formula & space group & system & lab value & method & remark & result \\
\hline
B1 Ga3 N3 P1 & P3m1, No. 156 & - & - & MN15-L & - & calculated minimum vertical band gap 0.762 eV \\
Sr2Hf3O8 & C2/m & - & - & evGW@r2SCAN & - & calculated bandgap 7.07 eV \\
Sc3NiGa3Ge2 & P-62m & - & - & SevenNet-0 (machine-learned potential) & - & heat of formation -0.73 eV atom⁻¹ \\
Ba2 Be1 N2 & I4/mmm, No. 139 & uniaxial strain ε = -1.5% along [100] & - & r2SCAN meta-GGA & - & energy difference ΔE with respect to the unstrained lattice 1.270 meV per atom; σ$_{uniaxial}$ (tensile > 0) -1.330 GPa \\
rocksalt zirconium nitride & - & -3% (111) biaxial strain & unstrained ZrN (Fm-3m): band gap = 0 eV (a metal, no gap) & HSEsol & - & calculated bandgap 0.00 eV \\
Ba2 O6 Ta1 Zr1 & Fm-3m, No. 225 & with the lattice vectors of Ba$_2$TiTaO$_6$ & - & r2SCAN meta-GGA & - & resistivity ρ at 300 K 12.2 μΩ·cm \\
P3 Sb1 Si2 Zn2 & C2, No. 5 & - & - & r2SCAN meta-GGA & - & average electron effective mass 0.30 m₀ \\
Sr3VAsO8 & R3m & - & - & rev-vdW-DF2 & - & heat of formation -2.77 eV atom⁻¹ \\
Au4 Mg1 Ti1 & Cmmm, No. 65 & - & - & PET-OMAD-S (machine-learned potential) & - & heat of formation -0.51 eV atom⁻¹ \\
barium zincate (BaZnO$_2$) & Cmcm, No. 63 & -1% (010) biaxial strain & - & DFT (PBEsol) & - & lowest q = 0 optical phonon frequency ν$_{opt}$ (minus sign if imaginary) 80.52 cm⁻¹; one-third of the trace of the high-frequency dielectric tensor 4.589; n$_∞$ (orientational average) 2.142 \\
Ga1 Nb2 Sb2 Sn1 & P-4m2, No. 115 & - & - & DFT (PBEsol) & - & heat of formation -0.32 eV atom⁻¹ \\
HfGe2 & Cmcm & - & - & DFT (PBEsol) & - & D(E) averaged from about 0.2 eV below to about 0.2 eV above E$_F$ 0.266 states/eV per atom \\
ordered Mg$_{0.8}$Zn$_{0.2}$Te & I-4m2, No. 119 & - & - & r2SCAN meta-GGA & - & harmonic average of the effective mass of holes over crystal directions 0.450 m₀ \\
1T-PdSe2 & P-3m1 & +1.5% shear strain between [0001] and [1-100] & - & revTPSS & - & D(E) averaged from about 0.2 eV below to about 0.2 eV above E$_F$ 0.396 states/eV per atom; mean magnitude of the group velocity on the Fermi surface 5.486 10⁵ m/s; energy difference ΔE with respect to the unstrained lattice 0.328 meV per atom; shear stress σ$_s$ 0.346 GPa \\
In1 N2 Y1 & I4$_1$/amd, No. 141 & - & - & DFT-LDA & without LO-TO splitting & highest phonon wavenumber at q = 0 (without LO–TO splitting) 508 cm⁻¹ \\
MgAgSe2O6 & C2/m & - & - & r2SCAN meta-GGA & - & lowest q = 0 optical phonon frequency ν$_{opt}$ (minus sign if imaginary) 100.1 cm⁻¹ \\
Ta3WCo2 & Fmm2 & - & - & HSE06 hybrid DFT & - & mean atomic volume 14.9 Å³/atom \\
wurtzite boron nitride & - & shear strain of +2.25% between the [1-100] and [11-20] directions & - & HISS & - & lowest q = 0 optical phonon frequency ν$_{opt}$ (minus sign if imaginary) 500.0 cm⁻¹ \\
NbTa2 & Fd-3m & - & - & PET-MAD-S 1.6 (machine-learned potential) & - & K$_0$ 153 GPa \\
Cs1 In2 K1 Pb2 & P4mm, No. 99 & shear strain of +2.25% between the [100] and [001] directions & - & r2SCAN+rVV10 & - & calculated bandgap 0.00 eV \\
Au4 Bi1 Sb1 Tl2 & Fmmm, No. 69 & - & - & WC & - & calculated bandgap 0.00 eV \\
Al1 H6 K2 Li1 & Fm-3m, No. 225 & pressure: 1.5 GPa & - & DFT-LDA & - & total (electronic + ionic) dielectric constant 8.0 \\
NaIBr6 & R-3 & - & - & HSE06 hybrid DFT & - & C$_{33}$ 18.62 GPa; C$_{44}$ 3.95 GPa; Hill-averaged Poisson ratio 0.301; longitudinal sound speed in the polycrystalline material 1.917 km/s; polycrystalline shear wave velocity 1.022 km/s; θ$_D$ from the mean sound velocity 104.1 K \\
Br1 Cl2 H1 Rb4 & P2/m, No. 10 & - & - & r2SCAN+D4 & doubtful & average electron effective mass 1.02 m₀ \\